DFT results

Q: What does PET-OMAD-S (machine-learned potential) give for TiRhGe [No. 194]?
A: The lowest optical phonon at the zone centre (negative if imaginary) is 87.54 cm⁻¹.

Q: What does DFT-HSE06 give for SrAu2ZnSn [No. 119]?
A: The calculated band gap is 0.00 eV.

Task: estimate the optPBE-vdW result for infinite-layer SrCuO2 (ε_biax = -0.8% in the (001) plane).
Answer: lowest optical phonon at the zone centre (negative if imaginary) 142.2 cm⁻¹

Task: estimate the DFT-PBEsol result for Ir4RhAl5 [No. 83].
Answer: lowest optical phonon at the zone centre (negative if imaginary) 107.7 cm⁻¹, resistivity from phonons at 300 K (in the basal plane) 5.455 μΩ cm, resistivity from phonons at 300 K (along c) 6.376 μΩ cm, electron-phonon coupling constant λ 0.130 and electrons' mean free path at 300 K 65.56 nm

Task: estimate the DFT-PBEsol result for In2Ga2AlN5 [Imm2].
Answer: formation energy -0.47 eV per atom

Q: What does DFT-PBEsol give for orthorhombic RuB2 (ε_biax = +0.5% in the (010) plane)?
A: The electron-phonon coupling constant λ is 0.404 and the electrons' mean free path at 300 K is 7.764 nm.
When unstrained RuB2 (Pmmn) is measured, the electron–phonon coupling constant is 0.37 (polycrystal, by McMillan's formula, McMillan formula).

Task: estimate the SevenNet-0 (machine-learned potential) result for Ga2Al3O8 [No. 12] (ε_biax = +1% in the (010) plane) (remark: without LO-TO splitting).
Answer: highest zone-center phonon frequency 701 cm⁻¹

Task: estimate the DFT-r2SCAN result for Cs2RuClBr5 [No. 107].
Answer: net magnetic moment 0.22 μB per atom

Task: estimate the rigid-ion Morse (force field) result for ordered Ba0.25Sr0.75O [No. 221] (ε_biax = -2% in the (001) plane).
Answer: volume 17.4 Å³ per atom

Q: What does rVV10 give for SiBr3 [No. 148] (external pressure of 2 GPa)?
A: The lowest optical phonon at the zone centre (negative if imaginary) is 38.88 cm⁻¹.

Task: estimate the DFT-r2SCAN result for MgPb2Br5Cl [No. 8].
Answer: density 5.115 g/cm³, mean distance to the nearest neighbour 2.764 Å, lattice constant a 16.62 Å, lattice constant b 4.189 Å, lattice constant c 8.149 Å and β of the conventional cell 91.51 °

Task: estimate the DFT-HSE06 result for BiGaO3 [No. 8].
Answer: calculated smallest direct gap 4.219 eV

Task: estimate the DFT-r2SCAN result for ordered Mg0.6Zn0.2Cd0.2 [No. 44] (external pressure of 0.5 GPa) (remark: without LO-TO splitting).
Answer: highest zone-center phonon frequency 284 cm⁻¹

Task: estimate the TASK result for Mg6CdZnSe8 [P4/mmm].
Answer: calculated smallest direct gap 1.095 eV

Task: estimate the evGW@r2SCAN result for P2S3 [Pnma].
Answer: calculated smallest direct gap 1.571 eV

Task: estimate the DFT-r2SCAN result for ordered Ge0.25Sn0.625Si0.125 [No. 35].
Answer: volume 31.7 Å³ per atom

Task: estimate the DFT-HSE06 result for Al2InBNP3 [No. 8].
Answer: formation energy -0.38 eV per atom

Task: estimate the DFT-r2SCAN result for LiHfPtIn [F-43m].
Answer: formation energy -0.84 eV per atom

Q: What does SCAN give for KIBr2 [No. 194]?
A: The mean electron effective mass is 0.72 electron masses.

Q: What does DFT-r2SCAN give for Ag5Al [No. 123]?
A: The volume is 16.9 Å³ per atom.

Task: estimate the HSE12s+SOC result for La4Ga4O4Se3S5 [No. 6] (remark: doubtful).
Answer: hole mass (harmonic mean over directions) 0.555 m_e

Q: What does DFT (LDA) give for Pb4CdSTe4 [No. 166] (remark: without LO-TO splitting)?
A: The highest zone-center phonon frequency is 189 cm⁻¹.

Task: estimate the BEEF-vdW result for Ti4MoCu3 [P4/mmm].
Answer: net magnetic moment 0.24 μB per atom

Q: What does DFT-r2SCAN give for Nb2Pt [I4/mcm]?
A: The resistivity from phonons at 300 K (in the basal plane) is 58.70 μΩ cm, the resistivity from phonons at 300 K (along c) is 46.82 μΩ cm, the electron-phonon coupling constant λ is 0.572 and the electrons' mean free path at 300 K is 2.780 nm.

Task: estimate the DFT-PBEsol result for Al3B2P3As2 [No. 160] (ε_biax = -0.75% in the (0001) plane).
Answer: calculated band gap 0.18 eV

Task: estimate the v2-sregTM result for BaGaSiF [No. 129] (fixed BaAlSiF cell).
Answer: calculated band gap 0.00 eV

Task: estimate the DFT-r2SCAN result for SrCaAu2Zn [No. 44] (+2% [001] uniaxial strain).
Answer: volume 24.8 Å³ per atom

Task: estimate the LDA+U result for CdZn3STe3 [No. 38].
Answer: hole mass (harmonic mean over directions) 0.213 m_e

Task: estimate the HSE12 result for KLiAl2Si2 [No. 99].
Answer: calculated band gap 0.00 eV

Task: estimate the DFT-PBEsol result for In4As3Bi [No. 215] (remark: without LO-TO splitting).
Answer: highest zone-center phonon frequency 197 cm⁻¹

Task: estimate the PET-MAD-S 1.6 (machine-learned potential) result for ordered Hf0.25Zr1.75Si [No. 38].
Answer: formation energy -0.83 eV per atom

Q: What does PET-OMAD-S (machine-learned potential) give for MgPtSi [No. 129]?
A: The volume is 17.3 Å³ per atom.